First-principles data

Compound, Symmetry, System, lab value, Functional, Remark, Result
MnCoSn2O6, R3, -3.6% biaxial strain in the (0001) plane, -, DFT (PBE), -, density of states within about 0.2 eV of the Fermi level 0.591 states/eV per atom; spin polarisation near the Fermi level 97.12 %; largest spin moment on one atom 4.157 μB
FeCoC2O6, "R-3, no. 148", "(0001)-plane biaxial strain: -2.4%, cell clamped out of plane", -, DFT-LDA, doubtful, density of states within about 0.2 eV of the Fermi level 0.943 states/eV per atom; spin polarisation near the Fermi level -22.02 %; energy relative to the unstrained cell 17.59 meV/atom
Ir2Si, P63/mmc, at 10 GPa, -, WC, -, density of states within about 0.2 eV of the Fermi level 0.466 states/eV per atom
Ni2CuAl2 intermetallic, "P3m1, no. 156", -, -, LDA (VWN), -, density of states within about 0.2 eV of the Fermi level 0.545 states/eV per atom
HfNiGe2Si2, "F222, no. 22", -, -, DFT (PBE), -, density of states within about 0.2 eV of the Fermi level 0.568 states/eV per atom
TiS2, Fm-3m, on the lattice of ZrS2, -, RPBE, doubtful, density of states within about 0.2 eV of the Fermi level 0.915 states/eV per atom
NiCu3Al3 intermetallic, "Cm, no. 8", uniaxial strain ∥ [010]: -2.25%, -, DFT (PBEsol), -, "density of states within about 0.2 eV of the Fermi level 0.248 states/eV per atom; energy relative to the unstrained cell -0.007 meV/atom; uniaxial stress, positive in tension -0.171 GPa"
hafnium tantalum telluride (HfTaTe4), "P2/m, no. 10", -, -, rev-vdW-DF2, -, density of states within about 0.2 eV of the Fermi level 0.529 states/eV per atom
epsilon-Ag3Sn, Pmmn, +1.5% biaxial strain in the (010) plane, -, DFT (PBE), -, "density of states within about 0.2 eV of the Fermi level 0.281 states/eV per atom; mean in-plane stress, positive in tension 1.824 GPa"
magnesium osmium nitride (Mg4OsN4), "P-43m, no. 215", -, -, DFT (PBEsol), -, density of states within about 0.2 eV of the Fermi level 0.599 states/eV per atom; spin polarisation near the Fermi level -17.34 %
TaRuZn2, Fm-3m, -, -, DFT (PBE), -, density of states within about 0.2 eV of the Fermi level 0.431 states/eV per atom; mean Fermi velocity 4.941 10⁵ m/s
orthorhombic IrSi, -, -, -, DFT (PBEsol), -, density of states within about 0.2 eV of the Fermi level 0.389 states/eV per atom
zirconium tungsten titanium silicide (ZrW2TiSi4), "Pm, no. 6", -, -, r2SCAN meta-GGA, -, density of states within about 0.2 eV of the Fermi level 0.607 states/eV per atom
L10 FeNi, P4/mmm, +1% biaxial strain in the (001) plane, "unstrained FeNi (alloy, Fm-3m): ordered moment = 2.6 μB (for Fe, neutron diffuse scattering)", DFT (PBEsol), -, "density of states within about 0.2 eV of the Fermi level 0.646 states/eV per atom; mean Fermi velocity 4.551 10⁵ m/s; spin polarisation near the Fermi level -37.97 %; largest spin moment on one atom 2.563 μB; energy relative to the unstrained cell 1.759 meV/atom; mean in-plane stress, positive in tension 2.833 GPa"
Sr2CoWS6, Fm-3m, -, -, vdW-DF2, doubtful, density of states within about 0.2 eV of the Fermi level 0.478 states/eV per atom; spin polarisation near the Fermi level -9.98 %
ordered InTe0.6S0.4, "I4/mmm, no. 139", uniaxial strain ∥ [100]: -1.5%, -, DFT (PBEsol), -, "density of states within about 0.2 eV of the Fermi level 0.398 states/eV per atom; energy relative to the unstrained cell 0.737 meV/atom; uniaxial stress, positive in tension -0.574 GPa"
AgIn intermetallic, "R-3m, no. 166", -, -, DFT (PBEsol), -, density of states within about 0.2 eV of the Fermi level 0.330 states/eV per atom; mean Fermi velocity 12.18 10⁵ m/s
ScB3N4, "Imm2, no. 44", fixed AlB3N4 cell, -, DFT-LDA, -, density of states within about 0.2 eV of the Fermi level 0.198 states/eV per atom
beta-LiPb, -, -, -, DFT (PBE), -, density of states within about 0.2 eV of the Fermi level 0.341 states/eV per atom; mean Fermi velocity 14.00 10⁵ m/s
bcc Ru, -, -, -, DFT (PBEsol), -, density of states within about 0.2 eV of the Fermi level 1.879 states/eV per atom; mean Fermi velocity 3.828 10⁵ m/s; energy relative to the fcc structure 546.8 meV/atom
rhombohedral Sb, -, -, -, r2SCAN+D3(BJ), doubtful, density of states within about 0.2 eV of the Fermi level 0.085 states/eV per atom
γ-TiH, "P4_2/mmc, no. 131", under biaxial strain of +1.2% in the (001) plane, -, TPSS, -, density of states within about 0.2 eV of the Fermi level 0.546 states/eV per atom; mean Fermi velocity 2.631 10⁵ m/s
iron nickel silicide (Fe3Ni3Si2), "Pmmm, no. 47", under biaxial strain of +2% in the (100) plane, -, DFT (PBEsol), -, density of states within about 0.2 eV of the Fermi level 0.653 states/eV per atom; spin polarisation near the Fermi level -49.33 %; largest spin moment on one atom 2.268 μB
ReSSe, -, 2D sheet, -, DFT (PBEsol), -, density of states within about 0.2 eV of the Fermi level 0.532 states/eV per atom; mean in-plane Young's modulus of the sheet 134.1 N/m
fluorite-type PtSn2, -, -, -, DFT (PBEsol), -, density of states within about 0.2 eV of the Fermi level 0.345 states/eV per atom; shear modulus (Hill average) 26.91 GPa; Young's modulus (Hill average) 74.46 GPa; elastic constant C11 149.9 GPa; elastic constant C12 84.67 GPa; elastic constant C44 23.67 GPa
titanium molybdenum nitride (TiMoN2), "P-6m2, no. 187", at 4 GPa, -, r2SCAN meta-GGA, -, density of states within about 0.2 eV of the Fermi level 0.546 states/eV per atom; mean Fermi velocity 2.466 10⁵ m/s
Sc2SeTe2, R-3m, -, -, LDA (VWN), -, density of states within about 0.2 eV of the Fermi level 0.134 states/eV per atom
hafnium zirconium titanium nitride (Hf2ZrTiN4), "Pmm2, no. 25", -, -, DFT (PBE), -, density of states within about 0.2 eV of the Fermi level 0.356 states/eV per atom
vanadium oxide (V2O3), "R-3m, no. 166", -, "V2O3 (α-Al2O3 type (trigonal), R-3c): shear modulus = 81.2 GPa (single crystal, 298 K, Hill average, ultrasonic pulse)", DFT (PBEsol), -, density of states within about 0.2 eV of the Fermi level 0.417 states/eV per atom; shear modulus (Hill average) 24.51 GPa; Young's modulus (Hill average) 66.95 GPa; elastic constant C11 249.0 GPa; elastic constant C12 196.2 GPa; elastic constant C13 52.86 GPa
molybdenum chromium nitride (Mo3CrN4), "P2/m, no. 10", under biaxial strain of +1% in the (001) plane, -, LAK, doubtful, density of states within about 0.2 eV of the Fermi level 0.496 states/eV per atom
SnZrS2Te2, "P-6m2, no. 187", -, -, optB88-vdW, -, density of states within about 0.2 eV of the Fermi level 0.339 states/eV per atom
AlB2-type ScB2, -, at 6 GPa, -, r2SCAN meta-GGA, -, density of states within about 0.2 eV of the Fermi level 0.274 states/eV per atom; mean Fermi velocity 6.393 10⁵ m/s